First-principles data

With HSE, we obtain for monoclinic Ca2SnS3 (P2_1/c, no. 14) a calculated energy gap of 1.78 eV. In experiments on Mg2GeO4 (Fd-3m), the volume is 10.01 Å³/atom (diffraction). Calculations on spinel Mg2GeO4 with HSE yield an average volume per atom of 10.0 A^3/atom.